r2SCAN+D3(BJ) run on SnBiSe3 in R-3, no. 148 finished: volume = 29.4 A^3/atom
DFT (r2SCAN) run on Zr2PtSi2Ge in Pmn21 finished: volume = 16.7 A^3/atom
PET-MAD-S 1.6 (machine-learned potential) run on CaPdSn2 in Cmcm, no. 63 finished: volume = 23.2 A^3/atom
r2SCAN+D3(BJ) run on Ga4SeS3 in Cm, no. 8 finished: volume = 22.3 A^3/atom
r2SCAN+D3(BJ) run on Au3CuIn2Sn6 in P-3m1 finished: volume = 23.8 A^3/atom
DFT (r2SCAN) run on BaSr2Fe2O6 in I4/mmm, no. 139 (remark: not the ground state) finished: volume = 14.4 A^3/atom
DFT (PBEsol) run on Sc3Pd2Zn3 in P-62m, no. 189 finished: volume = 17.6 A^3/atom
DFT (r2SCAN) run on PdNiSn in P-62m, no. 189 finished: volume = 15.6 A^3/atom
DFT (r2SCAN) run on MgNi2Ga in P4/mmm, no. 123 finished: volume = 12.8 A^3/atom
BEEF-vdW run on NiPdSn8 in C222, no. 21 finished: volume = 24.9 A^3/atom
DFT (PBEsol) run on Sr2IrIn2 in C2/m, no. 12 finished: volume = 27.9 A^3/atom
DFT (r2SCAN) run on HfNb11 in Cmmm, no. 65 finished: volume = 18.4 A^3/atom
DFT (r2SCAN) run on Ba8Ca in I4/mmm, no. 139 finished: volume = 63.9 A^3/atom
PET-OMat-S (machine-learned potential) run on LaTlInBiSe4 in P2/m, no. 10 finished: volume = 31.6 A^3/atom
r2SCAN+rVV10 run on Cr3NAs in I4/mcm finished: volume = 11.3 A^3/atom [experiment: volume 11.59 Å³/atom (diffraction)]
PET-OMat-S (machine-learned potential) run on Ni6Au2Sn4BiSb in P1, no. 1 finished: volume = 18.0 A^3/atom